* B2 CsI: vdW-DF3-opt2 (remark: without LO-TO splitting) highest phonon wavenumber at q = 0 (without LO–TO splitting) 65 cm-1 [expt.: highest zone-centre phonon = 63.71 cm⁻¹ (measured phonon dispersion)]
* BaZnF$_4$ [Cmc2$_1$]: B3LYP theoretical smallest direct gap 7.25 eV
* Bi$_2$WO$_6$ [Pca2$_1$], single point on the r2SCAN geometry: r2SCAN0 theoretical smallest direct gap 4.33 eV
* rock-salt CaTe [Fm-3m]: r2SCAN-L volume per atom 32.1 A^3/atom [expt.: volume = 31.93 Å³/atom (diffraction)]
* gamma-Ni$_2$SiO$_4$: DFT (r2SCAN) volume per atom 9.3 A^3/atom [expt.: volume = 9.30 Å³/atom (293 K, diffraction)]
* Rb(H2SeO3)(HSeO3) [P212121]: r2SCAN+D3 a 5.896 Å, cell length b 6.163 Å, lattice parameter c 17.697 Å [expt.: a = 5.899, b = 6.243, c = 17.909 Å (diffraction, on the paper's own axes)]
* zinc-blende BeSe [F-43m]: revPBE+D3 theoretical band gap 2.61 eV [expt.: band gap = 4.0 eV]
* EuIn$_2$As$_2$ [P6$_3$/mmc]: revPBE+D3 ΔE$_f$ -0.58 eV per atom
* tetragonal AgInSe$_2$: MS2 volume per atom 27.8 A^3/atom [expt.: volume = 27.00 Å³/atom (diffraction)]
* B1 ScN: hybrid DFT (HSE06) volume per atom 11.3 A^3/atom [expt.: volume = 10.94 Å³/atom (diffraction)]
* Gd$_4$GaSbS$_9$ [Aea2]: PBE+D3 ΔE$_f$ -1.66 eV per atom
* BaMn2Sb2 [I4/mmm]: DFT (r2SCAN) atomization energy per atom 3.46 eV per atom
* K$_3$Mo$_{10}$O$_{30}$ [C2/m]: DFT (r2SCAN) a 18.465 Å, cell length b 7.533 Å, lattice parameter c 10.001 Å, angle β between lattice vectors a and c 118.60 degrees
* LaTe$_3$ [Cmcm]: LAK longitudinal sound speed 2.96 km/s, transverse sound speed c$_T$ 1.60 km/s, θ$_D$ 147 K [expt.: Debye temperature = 180 K (from the low-temperature heat capacity, on a single crystal)]
* TaCl$_3$ [C2/m]: LAK a 6.262 Å, cell length b 9.990 Å, lattice parameter c 6.419 Å, angle β between lattice vectors a and c 106.63 degrees
* MoPt2-type VPt$_2$: DFT (r2SCAN) volume per atom 14.6 A^3/atom [expt.: volume = 14.39 Å³/atom (diffraction)]
* RbSb [P2$_1$2$_1$2$_1$]: rVV10 a 7.297 Å, cell length b 7.340 Å, lattice parameter c 12.852 Å [expt.: a = 7.315, b = 7.197, c = 12.815 Å (on the paper's own axes)]
* AlO(OH) [Pmn21]: revPBE+D3 isotropic shear modulus 144 GPa, polycrystalline elastic modulus E 335 GPa, Poisson's ratio (polycrystalline average) 0.165, C11 406 GPa, C12 66.6 GPa, C13 90.1 GPa [expt.: shear modulus = 145.2 GPa (single crystal, Brillouin scattering)]
* Ba$_2$GaSe$_4$ [P2$_1$/c], structure from r2SCAN with the rVV10 vdW correction: LC-ωPBE theoretical band gap 6.71 eV [expt.: band gap = 1.63 eV (UV/vis/NIR diffuse reflectance)]
* beta-NiS: revPBE a 9.646 Å, lattice parameter c 3.164 Å [expt.: a = 9.616, c = 3.152 Å (millerite, 298 K, X-ray diffraction)]
* olivine-type Mg$_2$GeSe$_4$: r2SCAN+rVV10 volume per atom 23.7 A^3/atom
* Sc$_2$Co [I4/mcm]: optB88-vdW ΔE$_f$ -0.31 eV per atom [expt.: formation enthalpy = -80.09 kJ/mol (powder, direct synthesis calorimetry)]
* chalcocyanite (CuSO$_4$): BEEF-vdW Cu spin magnetic moment m$_s$ 0.58 μB [expt.: ordered moment = 0.8 μB (CuSO4 type, for Cu, neutron diffraction)]
* wurtzite ZnO [P63mc]: vdW-DF2 (remark: without LO-TO splitting) highest phonon wavenumber at q = 0 (without LO–TO splitting) 490 cm-1 [expt.: highest zone-centre phonon = 551.7 cm⁻¹ (single crystal, 10 K, inelastic neutron scattering)]